Simulation summary

[GFN1-xTB (tight binding)] Si₃CGe₂ (P3m1, #156), Sb(Ge) (site 1 of 2), 1 in every 8 substituted: density of states within about 0.4 eV of the Fermi level = 0.164 states/eV per atom
[r2SCAN] Hf9TiIn2 (P4/mmm), Ta substituting for Hf (site 2 of 4), 1 in 18: substitution energy = 0.47 eV
[r2SCAN] Mg2LaZn2 (I4/mmm), (100) surface, 6.5 Å film: surface energy = 1.00 J/m2
[r2SCAN] La₆Pd₉Au₃Si₂Sb₁₀ (C222, #21), close dopant pair (remark: doubtful): interaction energy of the pair (negative for attraction) = -0.338 eV
[HSE06] LaIrPd (Imma, #74): bulk modulus = 148 GPa
[PBEsol] Mg₃Pt₇ (C2/m, #12): elastic Debye temperature = 305.0 K
[HSE06] RaI₄(100) (P1̄, #2), thickness t = 5.8 Å: computed smallest direct gap = 2.855 eV
[r2SCAN] La₃RhAl₃Ge₂ (P31m, #157), Al(La)×, 27-atom simulation cell, with respect to the elemental phases: defect formation energy = 2.35 eV
[r²SCAN+D3(BJ)] MgPSe3, Bi substituting for Se in a sheet, 1 in 24: net spin moment of the cell = 1 μB, largest spin moment on one atom = 0.269 μB
[AM05] Ba₃CaSn₂O₉ (P3̄m1, #164), Vac(Ba)× (site 2 of 2), calculated in a cell of 30 atoms: density of states within about 0.4 eV of the Fermi level = 0.984 states/eV per atom
[r²SCAN+D3(BJ)] Mo2ReS5Te (Cm), Sb substituting for Te, 1 in 4: substitution energy = -0.20 eV
[r2SCAN] K₂OsBr₆ (Fm3̄m, #225), Br(Os)×, calculated in a cell of 36 atoms (remark: doubtful: the cell's symmetry or starting geometry may have kept it from a lower structure): mean outward shift of the defect site's first shell of neighbours = 0.299 Å, largest shift of a host atom = 0.299 Å
[LDA] scheelite-type BaMoO4 (I41/a), (001) surface, 9.5 Å film: ionization energy = 6.89 eV
[r²SCAN+rVV10] In₅GaSe₆ (P3m1, #156), Si(In) (site 2 of 5), 1 in every 20 substituted (remark: doubtful): computed widest gap near the Fermi level = 0.499 eV
[PET-OMat-S (machine-learned potential)] Fe₃S₄ (P6₃/m, #176): volume = 15.9 Å³/atom; vs expt.: Fe3S4 (R-3m): volume 17.13 Å³/atom (diffraction)
[r2SCAN] Ti₂NbPd₉ (P4/mmm, #123), Vac(Nb)×, calculated in a cell of 48 atoms (remark: doubtful): density of states within about 0.4 eV of the Fermi level = 0.584 states/eV per atom
[rVV10] TaPd(100) (P4/nmm, #129), thickness t = 8.2 Å: density of states within about 0.2 eV of the Fermi level = 1.090 states/eV per atom
[r2SCAN] CrMnAl₂, (110)-oriented film, thickness ≈ 10 Å: work function = 4.58 eV
[PBEsol] IrCoNi₄Al₆ (Fmm2, #42) (remark: doubtful: it relaxed to a cell whose proportions differ from the given one's by over 8%): density of states within about 0.4 eV of the Fermi level = 0.491 states/eV per atom
[r²SCAN+rVV10] FeRh5Ga4 (P4/mmm), (110) surface, 8.4 Å film: net moment = 0.44 μB/atom
[r2SCAN] VRu₂Zn (Immm, #71): lattice constant a = 4.217 Å, lattice constant b = 4.216 Å, lattice constant c = 5.959 Å, density = 9.983 g/cm³, mean distance to the nearest neighbour = 2.581 Å, mean distance from V to its 8 nearest neighbours = 2.581 Å
[PBEsol] Cd₆SSe₂Te₃ (Cm, #8): energy of formation = -0.46 eV/atom
[PET-OMat-S (machine-learned potential)] Ca₂Zn₄InGa₃ (C222, #21), Sn(Zn) (site 1 of 3), 1 in every 12 substituted: substitution energy = 0.03 eV
[HSE06] ZrTi₃N₄ (I4/mmm, #139), O(N) (next to 4 Ti and 2 Zr), 1 in every 16 substituted (remark: doubtful: the cell isn't fully relaxed): density of states within about 0.4 eV of the Fermi level = 0.328 states/eV per atom